Calculated properties

[DFT (PBEsol)] RhNaF6 in R-3, -0.8% (0001) biaxial strain: cell volume per atom = 15.2 Å³/atom
[DFT (PBEsol)] MgZn3S4 in C2/m: cell volume per atom = 16.2 Å³/atom
[MACE-MPA-0 (machine-learned potential)] Cu4FeS4 in I-42m: cell volume per atom = 16.7 Å³/atom
[r²SCAN+SOC] ZnPd7 in Fm-3m: cell volume per atom = 14.7 Å³/atom
[HSE12+SOC] TaLuS4 in C2/c, [001] axis strained uniaxially by +0.5%: cell volume per atom = 21.0 Å³/atom
[DFT (PBEsol)] Au2Ca2AsP in P3m1: cell volume per atom = 21.0 Å³/atom
[r2SCAN meta-GGA] In4N2PSb in Cm: cell volume per atom = 22.2 Å³/atom
[SG4] Os in P6_3/mmc: cell volume per atom = 13.9 Å³/atom [lab value: volume = 13.99 Å³/atom (diffraction)]